Q: What does GW (G0W0@PBE) give for Ga$_2$AlN$_3$ (gallium aluminum nitride) (No. 156) ((0001) biaxial strain, ε$_∥$ = +4.5%, ε$_⊥$ = 0)?
A: The calculated lowest direct bandgap is 2.750 eV.
Measurements on Ga2AlN3 (alloy, P63mc) find a band gap of 4.09 eV (film, photoluminescence peak).

Task: estimate the PBEsol result for Hf$_2$Ta$_3$Nb$_2$C$_7$ (hafnium tantalum niobium carbide) (No. 107) (-1% (001) biaxial strain).
Answer: calculated band gap 0.00 eV

Q: What does PBE give for B2 TiRu (Pm-3m)?
A: The density of states N(E) averaged over approximately E$_F$ ± 0.2 eV is 0.274 states/eV per atom and the ⟨v$_F$⟩ is 6.295 10⁵ m/s.

Q: What does Stillinger-Weber (force field) give for Zn3SSeTe (P3m1) (under biaxial strain of +1.5% in the (0001) plane, other dimensions fixed)?
A: The ΔE vs. the undeformed cell is 7.628 meV atom⁻¹ and the mean in-plane normal stress in the tension-positive convention is 3.243 GPa.

Q: What does rev-vdW-DF2 give for WMoS$_2$Te$_2$ (No. 187) (-0.8% (10-10) biaxial strain)?
A: The volume per atom is 21.2 Å^3/atom.

Task: estimate the rev-vdW-DF2 result for NbS$_2$ (niobium sulfide) (No. 164).
Answer: volume per atom 19.1 Å^3/atom

Q: What does PBE0@PBE give for Ga3AlAs4 (P3m1)?
A: The calculated band gap is 1.81 eV.
When Ga0.75Al0.25As (alloy, F-43m) is measured, the band gap is 1.81 eV (film, 300 K, direct, reflectivity).

Q: What does GW (G0W0@PBE) give for KScTi$_2$O$_6$ (potassium scandium titanium oxide) (No. 123)?
A: The calculated lowest direct bandgap is 3.261 eV.

Q: What does GW (G0W0@PBE) give for HfZr$_2$TiO$_8$ (hafnium zirconium titanium oxide) (No. 121) (+1.6% [001] uniaxial strain)?
A: The calculated lowest direct bandgap is 5.388 eV.

Q: What does PBE give for Zr$_2$TiSiO$_8$ (No. 119) (+2% (001) biaxial strain)?
A: The a is 6.905 Å, the cell parameter along the c axis is 6.148 Å, the ρ is 4.378 g/cm³, the average nearest-neighbor distance ⟨d$_{NN}$⟩ is 1.810 Å, the shortest O–X distance (X in the first shell) is 1.655 Å and the longest O bond length in the first coordination shell is 1.808 Å.

Task: estimate the HSE06@PBE result for wurtzite MgTe (Cmc21 symmetry before relaxation).
Answer: calculated lowest direct bandgap 3.136 eV
When it is measured, the band gap is 3.49 eV (β, wurtzite, direct).

Task: estimate the HSEsol result for a 2D slab of NaGaSSe (remark: doubtful: this k-mesh is coarse for a metal).
Answer: work function Φ 5.26 eV

Q: What does PBEsol give for Mg$_2$CdZnO$_4$ (magnesium cadmium zinc oxide) (No. 156) ((11-20) biaxial strain, ε$_∥$ = +2%, ε$_⊥$ = 0)?
A: The calculated lowest direct bandgap is 0.880 eV.

Q: What does PBEsol give for SiGe (No. 194)?
A: The formation energy from the elements is 0.28 eV per atom.

Q: What does rev-vdW-DF2 give for MoReTe$_4$ (molybdenum rhenium telluride) (No. 8)?
A: The volume per atom is 25.8 Å^3/atom.

Q: What does PBEsol give for YSc$_2$Ga$_3$N$_6$ (yttrium scandium gallium nitride) (No. 8)?
A: The formation energy from the elements is -1.00 eV per atom.

Q: What does r2SCAN+rVV10 give for HfZrSe2Te2 (Pm)?
A: The density of states N(E) averaged over approximately E$_F$ ± 0.2 eV is 0.158 states/eV per atom.

Task: estimate the vdW-DF2 result for the Ir-Co compound IrCo (No. 166) (remark: not the ground state).
Answer: magnetic moment 0.85 μB/atom

Task: estimate the PBE+D3(BJ) result for SnGe$_2$SiO$_8$ (No. 10).
Answer: calculated band gap 1.58 eV

Q: What does PBE give for Cd3ZnSn2O8 (Pm)?
A: The effective mass of electrons is 0.14 m0.

Task: estimate the PBE result for ScYO3 (P63/mmc) (at 3 GPa) (remark: doubtful).
Answer: harmonic mean of the directional hole effective masses 2.190 m0

Task: estimate the PBE result for zinc-blende AlSb.
Answer: isotropic shear modulus μ (Hill approximation) 28.76 GPa, polycrystalline Young's modulus (Hill) 72.26 GPa, elastic stiffness constant C$_{11}$ 76.50 GPa, elastic stiffness constant C$_{12}$ 35.96 GPa and elastic stiffness constant C$_{44}$ 36.35 GPa
As measured, it has a shear modulus of 33 GPa (polycrystal, 298 K), a Young's modulus of 79.4 GPa (zincblende, isotropic polycrystal average), a C11 of 89.39 GPa (sphalerite, 300 K, ultrasonic wave propagation), a C12 of 44.2 GPa (single crystal, 298 K, adiabatic) and a C44 of 40.76 GPa.

Task: estimate the PBE0@PBE result for NaLiO (F-43m).
Answer: calculated lowest direct bandgap 5.132 eV

Task: estimate the PBEsol result for cubic CsPbBr$_3$ (No. 221) (+1.2% [110] uniaxial strain).
Answer: volume per atom 40.6 Å^3/atom
When unstrained CsPbBr3 (Pm-3m) is measured, the volume is 40.45 Å³/atom (diffraction).